Computed values

- shcherbinaite (vanadia): PBE+D3(BJ) theoretical bandgap energy 1.85 eV; vs observed: band gap = 2.17 eV (n-type, bulk oxide)
- rhombohedral Li₂HfWO₆ (R3, no. 146): PET-MAD-S 1.6 (machine-learned potential) mean atomic volume 10.6 A^3/atom
- monoclinic titanium trisulphide (TiS₃) (P2₁/m, no. 11): DFT-HSE06 theoretical direct gap E_g,dir 1.169 eV; vs observed: band gap = 1.0 eV
- orthorhombic silicon dioxide (SiO₂) (Fddd, no. 70): PBE0@PBE theoretical direct gap E_g,dir 8.308 eV; vs observed: SiO2 (P42/mnm): optical gap = 8.75 eV (single crystal, 290 K, optical absorption threshold)